crystal	symmetry	case	theory	result	experiment
WZ indium monophosphide	-	-	GLLB-SC	calculated band gap 1.6 eV	InP (P63mc): band gap 1.42 eV (nanostructure, 300 K, photoluminescence)
Ba1 Ca1 O6 Ti2	P4/mmm	under uniaxial strain of +1% in the [001] direction	PW91	calculated smallest direct gap 1.885 eV	-
Mo1 S1 Se1	P6₃mc	-	DFT (LDA)	hole mass (harmonic mean over directions) 0.784 m_e	-
Mg2 O7 Zn5	Cm	-1.2% biaxial strain parallel to (001)	DFT-PBEsol	volume 12 Å³/atom	-